DFT results

MACE-MPA-0+D3(BJ) (machine-learned potential) predicts that Bi3SbS2Te4 in R3m, #160 (-1.2% (0001) biaxial strain) has an average volume per atom of 30 A^3/atom. SevenNet-0 (machine-learned potential) predicts that Al2SnSe in I-42d, #122 has an average volume per atom of 26 A^3/atom. PET-OMAD-S (machine-learned potential) predicts that cubic BaNbO3 has an average volume per atom of 14 A^3/atom. Measurements on it find a volume of 13.18 Å³/atom (diffraction). r2SCAN predicts that Sc6O3N2 in C2/m, #12 has an average volume per atom of 12 A^3/atom.